Computed values

SCAN run on CoSn-type RhPb finished: cell volume per atom = 20.7 Å^3/atom [measured: volume 20.61 Å³/atom (diffraction)]
r2SCAN0 run on skutterudite RhAs3 finished: formation enthalpy = -0.66 eV atom⁻¹
rVV10 run on L12 FePd3 (space group Pm-3m) finished: cell parameter a = 3.918 Å [measured: a = 3.848 Å (L1_2)]
G₀W₀@r2SCAN, plus r2SCAN's shift by spin-orbit coupling run on La10OSe14 (space group I4_1/acd), at the r2SCAN+rVV10 geometry finished: calculated direct band gap = 2.73 eV
r2SCAN+rVV10 run on LaAuSb2 (space group P4/nmm) finished: cell volume per atom = 26.1 Å^3/atom [measured: volume 25.66 Å³/atom (diffraction)]
DFT-PBEsol run on B1 KBr, at the r2SCAN+rVV10 geometry (remark: on the structure from r²SCAN+rVV10) finished: ion-clamped dielectric constant = 2.62 [measured: electronic permittivity 2.43 (square of refractive index)]
vdW-DF3-opt2 run on monoclinic InTaO4 finished: calculated E_g = 3.60 eV
r2SCAN+D4 run on BaPd(IO3)4 (space group P1) finished: cell volume per atom = 16.4 Å^3/atom [measured: volume 16.60 Å³/atom (293 K, diffraction)]
DFT-PBEsol run on BiMg2VO6 (space group Pnma) (remark: of the electrons alone, at long wavelengths) finished: RI = 2.03, birefringence δ = 0.151
RPBE run on kyawthuite (BiSbO4) finished: ω_max(Γ) with LO-TO splitting = 691 cm⁻¹
vdW-DF2 run on Tl3TaS4 (space group I-43m) finished: cell volume per atom = 32.4 Å^3/atom [measured: volume 28.20 Å³/atom (diffraction)]
vdW-DF-cx run on diopside (CaMgSi2O6) (space group C2/c) finished: c33 = 259 GPa, c44 = 77.7 GPa, c66 = 74.5 GPa
PBE+D3 run on rock-salt MgO finished: ion-clamped dielectric constant = 3.20 [measured: electronic permittivity 2.95 (square of refractive index)]
PBE0 run on CeCoIn5 (space group P4/mmm) finished: cell parameter a = 4.698 Å, c lattice constant = 7.542 Å [measured: a = 4.613, c = 7.551 Å (tetragonal)]
revPBE run on AlB2-type CrB2 finished: polycrystalline shear modulus G = 182 GPa, tensile modulus (isotropic) = 435 GPa, effective isotropic Poisson ratio = 0.197, c11 = 579 GPa, c12 = 125 GPa, c13 = 94.8 GPa [measured: shear modulus 175 GPa (single crystal, 300 K, rectangular parallelepiped resonance), Young's modulus 540 GPa, Poisson's ratio 0.207 (300 K, Hill average of measured elastic constants), C11 583.7 GPa (single crystal, 300 K, rectangular parallelepiped resonance), C12 117.3 GPa (single crystal, 300 K, rectangular parallelepiped resonance), C13 119.7 GPa (single crystal, 300 K, rectangular parallelepiped resonance)]
DFT (LDA) run on Ni3Sn4 (space group C2/m) finished: polycrystalline shear modulus G = 58.5 GPa, tensile modulus (isotropic) = 152 GPa, effective isotropic Poisson ratio = 0.298, c11 = 218 GPa, c12 = 83.7 GPa, c13 = 78.8 GPa [measured: shear modulus 50 GPa (293 K, from Young's modulus and Poisson's ratio measured in compression), Young's modulus 133.3 GPa (293 K, static compression test), Poisson's ratio 0.33 (monoclinic)]
optB88-vdW run on BaHgSe2 (space group Pmc2_1) finished: cell volume per atom = 31.6 Å^3/atom [measured: volume 30.76 Å³/atom (153 K, diffraction)]
G₀W₀@HSE06 run on CdI2-type ZrSe2, at the r2SCAN+rVV10 geometry finished: calculated direct band gap = 2.23 eV [measured: smallest direct gap 1.61 eV]
DFT-PBEsol run on Ir2S3 (space group Pbcn) finished: calculated E_g = 0.78 eV
revTPSS run on OsGe2 (space group C2/m) finished: formation enthalpy = -0.17 eV atom⁻¹
rVV10 run on gamma-Ni2SiO4 finished: calculated direct band gap = 1.38 eV
HSEsol run on CsYHgSe3 (space group Cmcm) finished: cell parameter a = 4.217 Å, unit-cell parameter b = 15.895 Å, c lattice constant = 10.959 Å [measured: a = 4.223, b = 15.839, c = 10.997 Å (153 K, diffraction, on the paper's own axes)]
optB88-vdW run on YbCl2 (space group Pbca) finished: formation enthalpy = -2.54 eV atom⁻¹ [measured: formation enthalpy -800 kJ/mol (298 K)]
DFT-PBEsol run on rhombohedral CsGeBr3 (space group R3m) finished: cell volume per atom = 33.6 Å^3/atom